MS2 gives NaMnF3 [Pnma] an enthalpy of formation of -2.57 eV/atom.
HISS gives stannite Cu2ZnGeSe4 (r2SCAN-optimized structure) a theoretical band gap of 1.22 eV. Experiment gives Cu2ZnGeSe4 (I-4) a band gap of 1.38 eV (powder, diffuse reflectance).
PBE0 predicts that TaCl5 [C2/m] has a lattice constant a of 20.406 Å, a cell length b of 18.964 Å, a length of lattice vector c of 6.598 Å and a beta of 91.17 degrees.
MS2 predicts that zinc-blende BP [F-43m] (remark: without LO-TO splitting) has a highest-frequency Γ mode without LO–TO splitting of 847 cm-1. Experimentally, it has a highest zone-centre phonon of 794 cm⁻¹ (zinc blende, 300 K, Raman scattering).
HSE06 predicts that CsTbCdSe3 [Cmcm] (on the r2SCAN+rVV10 structure) (remark: 4f levels left out) has a theoretical smallest direct gap of 3.10 eV. As measured, CsTbCdSe3 (Cmcm) has a band gap of 2.6 eV (single crystal, (001) face).
HSEsol predicts that cubic Ag3PO4 has a theoretical band gap of 1.69 eV.
B3LYP gives zincochromite (ZnCr2O4) a shear modulus (isotropic average) of 85.5 GPa, an E (polycrystalline average) of 223 GPa, an isotropic Poisson's ratio of 0.303, a single-crystal elastic constant C11 of 279 GPa, a single-crystal elastic constant C12 of 143 GPa and a single-crystal elastic constant C13 of 143 GPa.
G₀W₀@PBE predicts that MgS [F-43m] (r2SCAN-optimized structure) has a theoretical smallest direct gap of 5.20 eV.
r²SCAN+rVV10 with independent particles and HSE06's gap, at 589 nm gives rock-salt BaS [Fm-3m] (r2SCAN+rVV10 optimized structure) a refractive index of 2.19 and a refractive index anisotropy (Δn) of 0.000. Measurements on BaS (Fm-3m) find a refractive index of 2.155 (at 589 nm, 298 K).
vdW-DF-cx gives C15 LaAl2 a bulk modulus of 72 GPa. As measured, LaAl2 (Fd-3m) has a bulk modulus of 69 GPa.
LAK predicts that Nd2Te3 [Pnma] has a lattice constant a of 12.547 Å, a cell length b of 4.504 Å and a length of lattice vector c of 12.352 Å. When Nd2Te3 (Pnma) is measured, a = 12.186, b = 4.387, c = 11.869 Å (153 K, diffraction, on the paper's own axes).
HSEsol predicts that SeO2 [P42/mbc] has an enthalpy of formation of -0.69 eV/atom. Measurements on it find a formation enthalpy of -230 kJ/mol (298 K).
B3LYP predicts that PbHfO3 [Pbam] has a lattice constant a of 5.951 Å, a cell length b of 11.834 Å and a length of lattice vector c of 8.274 Å. Experimentally, it has a = 5.84, b = 11.706, c = 8.175 Å (powder neutron diffraction, on the paper's own axes).
revPBE+D3 predicts that YTe3 [Cmcm] has a lattice constant a of 4.211 Å, a cell length b of 24.773 Å and a length of lattice vector c of 4.324 Å.
PBEsol predicts that KEuGeS4 [P21] (remark: the same as without the splitting, since it is a metal in PBEsol) has a highest Γ-point phonon frequency including LO-TO splitting of 401 cm-1.
revPBE+D3 predicts that CeCu2Si2 [I4/mmm] has an enthalpy of formation of -0.59 eV/atom.